Calculated properties

* tetragonal Sr₂AsH (P4/mmm, No. 123), biaxially strained by -3% in the (001) plane, cell otherwise fixed: PBE computed band gap E_g 0.0 eV
* orthorhombic barium ruthenate (Imma, No. 74), with the lattice vectors of SrRuO₃: LDA density of states N(E) averaged over approximately E_F ± 0.4 eV 0.741 states/eV per atom, spin polarisation near the Fermi level 1.42 %, largest atomic spin magnetic moment 0.661 μB
* trigonal TiReS₃Se (P3m1, No. 156): LDA density of states N(E) averaged over approximately E_F ± 0.2 eV 0.651 states/eV per atom
* monoclinic Ti₃TaO₈ (P2/m, No. 10): LDA (remark: doubtful) density of states N(E) averaged over approximately E_F ± 0.4 eV 0.374 states/eV per atom, spin polarisation near the Fermi level 20.33 %
* SnGe5N8 (R-3m), at 8 GPa: LDA computed band gap E_g 1.8 eV
* ZnCdIn4Se8 (C2), -1% uniaxial strain along [001]: HSE06@PBE computed direct band gap 1.710 eV
* orthorhombic titanium monosilicide (Cmmm, No. 65), +1% isotropic strain within the (100) plane: PET-OMat-S (machine-learned potential) cell volume per atom 15 Å^3/atom
* rhombohedral AsMn₂SbO₆ (R3m, No. 160), -3% isotropic strain within the (0001) plane: PBE (remark: doubtful) E_strain 18.66 meV per atom
* trigonal Ti₂Re₂S₇Se (P3m1, No. 156): PBE+D3(BJ) cell volume per atom 18 Å^3/atom
* trigonal ScYN₂ (P3m1, No. 156): HSE06 computed direct band gap 3.071 eV
* cubic platinum diselenide (Pa3̄, No. 205), under 3 GPa: PBE cell volume per atom 20 Å^3/atom; vs experimental value: PtSe2 (P-3m1) at ambient pressure: volume 20.18 Å³/atom (diffraction)
* trigonal ordered Cs₀.₅Rb₀.₅Cl (P3̄m1, No. 164): PBEsol ε_s 6
* cubic SnPb₃S₄ (Pm3̄m, No. 221), with the lattice vectors of SnPb₃Se₄: MACE-MPA-0 (machine-learned potential) (remark: without LO-TO splitting) ω_max(Γ) 101 cm^-1
* monoclinic Ga₂In₂AsSb₃ (Pm, No. 6): LDA E_form -0.1 eV atom⁻¹
* hexagonal LaCd₂ (P6/mmm, No. 191): r2SCAN (remark: without LO-TO splitting) ω_max(Γ) 133 cm^-1
* trigonal ordered Zn₀.₅Hg₀.₅S (P3m1, No. 156): Stillinger-Weber (force field) C44 22.93 GPa
* trigonal ordered AlP₀.₅As₀.₅ (P3m1, No. 156): GW (G₀W₀@PBE) computed band gap E_g 2.0 eV
* NiCu5 (C2/m), +1% biaxial strain in the (001) plane: r2SCAN largest Ni–ligand distance in the first coordination shell 2.541 angstrom, strain perpendicular to the (001) plane -0.684 %
* trigonal Hg₃S₂Se (P3̄m1, No. 164): r2SCAN density of states N(E) averaged over approximately E_F ± 0.2 eV 0.383 states/eV per atom
* hexagonal ordered WSe₀.₅Te₁.₅ (P6̄m2, No. 187), P3m1 site ordering, fraction of unlike pairs = 0%: r2SCAN (remark: doubtful: it includes the strain energy of another functional's geometry) configurational energy relative to the ordered P3m1 structure containing 7% unlike pairs 2.357 meV per atom
* orthorhombic Fe₂Co₃Pt₃ (Fmmm, No. 69): PBEsol B_0 233 GPa
* hexagonal germanium telluride (P6₃/mmc, No. 194): r2SCAN density of states N(E) averaged over approximately E_F ± 0.2 eV 0.139 states/eV per atom, energy relative to the rock-salt phase 64.53 meV per atom
* monoclinic HfWO₅ (C2, No. 5), biaxially strained by +3.6% in the (100) plane, cell otherwise fixed: SCAN (remark: doubtful) m_h* (harmonic average over directions) 3.064 m_e
* rhombohedral In₂Ga₃PSb₄ (R3m, No. 160), -3% isotropic strain within the (101̄0) plane: PBE (remark: doubtful: the k-mesh, or the interpolation on it, may be too coarse) density of states N(E) averaged over approximately E_F ± 0.2 eV 0.083 states/eV per atom